DFT results

HSE06 run on TlAlI4 in P21/c finished: calculated largest spacing between adjacent energy levels near the Fermi level = 4.423 eV, calculated gap between the highest occupied and lowest unoccupied levels = 4.423 eV
HSE06 run on ordered In0.75Al0.25As0.5Sb0.5 in Pmm2, no. 25 finished: calculated largest spacing between adjacent energy levels near the Fermi level = 0.511 eV, calculated gap between the highest occupied and lowest unoccupied levels = 0.511 eV
PBEsol run on Al3PSb2 in Pm, neutral Sb vacancy (site 1 of 4), 48-atom cell finished: calculated largest spacing between adjacent energy levels near the Fermi level = 0.217 eV, calculated gap between the highest occupied and lowest unoccupied levels = 0.000 eV
HISS run on beta-trilithium tantalate, Ni_Li center (site 1 of 3), 1 in 12 finished: calculated largest spacing between adjacent energy levels near the Fermi level = 3.608 eV, calculated gap between the highest occupied and lowest unoccupied levels = 3.608 eV, net spin magnetic moment per cell = 1 μ_B, highest spin moment of any atom = 0.953 μ_B; vs observed: undoped Li3TaO4 (C2/c): smallest direct gap = 4.85 eV (diffuse reflectance)